Calculated properties

Pd2Si (P6_3/mmc) by DFT-PBEsol -> density of states within about 0.2 eV of the Fermi energy 0.456 states/eV per atom
ScTaO4 (Cmc2_1) by PW91 (remark: doubtful: it includes the strain energy of another functional's geometry) -> enthalpy of formation -3.2 eV atom⁻¹
SrCaCd4As4 (C2/m) by PET-OMAD-S (machine-learned potential) -> enthalpy of formation -0.6 eV atom⁻¹
ordered In0.5Al0.5Sb (P-4m2), P = 2 GPa by DFT-PBE -> theoretical min. direct gap 0.521 eV
SnSe2, sheet by DFT-r2SCAN -> VBM depth below vacuum 6.4 eV
Pb2P2O7 (P2_1/c) by DFT-PBE -> average volume per atom 17 Å^3/atom; vs observed: Pb2P2O7 (P-1): volume 13.86 Å³/atom (diffraction)
WMo (R-3m) by DFT-r2SCAN (remark: doubtful: it includes the strain energy of another functional's geometry) -> total-energy difference E − E_P4/mmm 438.3 meV per atom
CaMg2As2 (P-3m1) by r²SCAN+D4 -> elastic Debye temperature θD 402.0 K
rutile FeF2 (P4_2/mnm), +2% biaxial strain parallel to (001), zero out-of-plane strain by PBE+D2 -> theoretical band-gap energy 0.4 eV
Pb2Si3C4Ge (P3m1), +0.75% biaxial strain in the (0001) plane by rev-vdW-DF2 -> cell length a 3.221 Å, lattice constant c 17.09 Å, ρ 6.701 g/cm^3, average nearest-neighbor distance ⟨dNN⟩ 2.080 Å, minimum first-shell distance around Si 1.854 Å, first-shell Si bond distance (max.) 1.955 Å
Ga3Al (I4/mmm) by DFT-PBE (remark: without LO-TO splitting) -> highest phonon wavenumber at q = 0 (without LO–TO splitting) 193 cm⁻¹
GeSb2Se2Te2 (R-3m) by DFT (LDA) -> density of states within about 0.2 eV of the Fermi energy 0.120 states/eV per atom
3C-AlN by DFT-PBEsol (remark: doubtful: it includes the strain energy of another functional's geometry) -> E − EWZ 22.30 meV per atom
α-Ta by DFT-r2SCAN -> ρ 16.56 g/cm^3, average nearest-neighbor distance ⟨dNN⟩ 2.867 Å, cell length a 3.311 Å, average Ta-site bond length (8 nearest neighbors) 2.867 Å; vs observed: density 16.6 g/cm³ (cubic), a = 3.3 Å (bcc, 298 K)
TaNbAsP (Imm2) by DFT-PBE -> density of states within about 0.2 eV of the Fermi energy 0.171 states/eV per atom, mean Fermi speed 3.217 10⁵ m/s
InGaO3 (R-3), (0001) in-plane biaxial strain of +1.6% by MACE-MPA-0 (machine-learned potential) -> average volume per atom 12 Å^3/atom; vs observed: unstrained InGaO3 (P63/mmc): volume 11.42 Å³/atom (diffraction)
GeSSe, sheet by LAK (remark: doubtful) -> E_vac − E_CBM 5.8 eV
MoWP2I2 (P-6m2), P = 3 GPa by PBE+D3(BJ) -> density of states within about 0.2 eV of the Fermi energy 0.602 states/eV per atom
β-SbO2 (C2/c), -1.5% uniaxial strain parallel to [100] by DFT-PBEsol -> average volume per atom 13 Å^3/atom; vs observed: unstrained SbO2 (C2/c): volume 12.66 Å³/atom (diffraction)
KMgScN2 (P-4m2) by DFT-r2SCAN -> enthalpy of formation -1.0 eV atom⁻¹
YSc2InN4 (R3m), (0001) in-plane biaxial strain of -3.6% by MACE-MPA-0+D3(BJ) (machine-learned potential) -> average volume per atom 12 Å^3/atom
Ga5AlAs6 (Cm) by PET-OMat-S (machine-learned potential) -> Hill shear modulus 38.44 GPa, E_Hill 94.98 GPa, Poisson's ratio (Voigt–Reuss–Hill average) 0.236, Vickers hardness (empirical model) 5.804 GPa, polycrystalline longitudinal sound velocity 4.810 km/s, transverse sound velocity vt of the polycrystalline aggregate 2.829 km/s
ZrTi5N4O6 (Cm), (001) in-plane biaxial strain of -1% by DFT-PBE -> average volume per atom 12 Å^3/atom
HoOs2Sn2 (I4/mmm) by DFT-PBEsol -> average volume per atom 21 Å^3/atom
RbCuO (I4/mmm) by LAK (remark: doubtful: it includes the strain energy of another functional's geometry) -> enthalpy of formation -1.2 eV atom⁻¹
Cr3MoO12 (R-3) by DFT-PBE -> theoretical band-gap energy 0.6 eV
ordered Cd0.6Zn0.4S (R3m), +2% axial strain along [11-20] at fixed cross-section by DFT (LDA) -> theoretical band-gap energy 0.8 eV
SnSiO4 (P2), -2% biaxial strain in the (001) plane by DFT-PBEsol -> theoretical band-gap energy 2.6 eV
TaTe2, sheet by revPBE (remark: doubtful) -> workfunction 4.4 eV
AlCu (Pmmn), +3.6% biaxial strain in the (010) plane by DFT-r2SCAN -> density of states within about 0.2 eV of the Fermi energy 0.258 states/eV per atom, mean Fermi speed 8.632 10⁵ m/s, mean biaxial stress (tension positive) 3.317 GPa
TiPt3Se8 (C2/m), -1.2% biaxial strain in the (100) plane by r²SCAN+D3(BJ) -> first-shell Ti bond distance (max.) 2.569 Å, strain along the (100) plane normal 2.575 %
MgNi4S6 (R-3) by DFT-PBEsol -> average volume per atom 14 Å^3/atom